rock-salt ScN | GGA-PBE | volume 11.5 A^3/atom [observed: volume 11.46 Å³/atom (diffraction)]
SnZnS2 in P-4m2 | PET-OMat-S (machine-learned potential) | volume 26.5 A^3/atom
AlNaGe in P4/nmm | GGA-PBE | volume 21.8 A^3/atom [observed: volume 21.46 Å³/atom (diffraction)]
galena (PbS) in Fm-3m, biaxially strained by +1.5% in the (001) plane | GGA-PBEsol | volume 26.4 A^3/atom [observed: unstrained PbS (Fm-3m): volume 25.98 Å³/atom (200 K, diffraction)]
ordered Sc₀.₅Ga₀.₅N in P3m1 | RPBE | volume 13.6 A^3/atom
cubic AlAs | GFN1-xTB (tight binding) | volume 21.7 A^3/atom [observed: volume 22.67 Å³/atom (diffraction)]
L12 MgAg3 in Pm-3m, -0.8% biaxial strain in the (001) plane | r²SCAN | volume 17.4 A^3/atom [observed: unstrained MgAg3 (Pm-3m): volume 17.34 Å³/atom (diffraction)]
In₂ScYN₄ in I-4m2 | GGA-PBEsol | volume 12.7 A^3/atom
Hf₄CN₃ in Pm-3m | GGA-PBEsol | volume 11.5 A^3/atom
HfV3N4 in P4/mmm | SevenNet-0 (machine-learned potential) | volume 9.5 A^3/atom
AlWZrC in P6₃mc | GGA-PBE | volume 15.1 A^3/atom
HfY₂B₆ in R-3m | GGA-PBE | volume 11.3 A^3/atom
γ-TiAl in P4/mmm, at 5 GPa | EAM (force field) | volume 16.5 A^3/atom
cubic Rb₂S | WC | volume 37.9 A^3/atom [observed: volume 37.31 Å³/atom (diffraction)]
WAlCN in P3m1 | GGA-PBEsol | volume 11.7 A^3/atom
SnK₂F₆ in Fm-3m | r²SCAN | volume 16.5 A^3/atom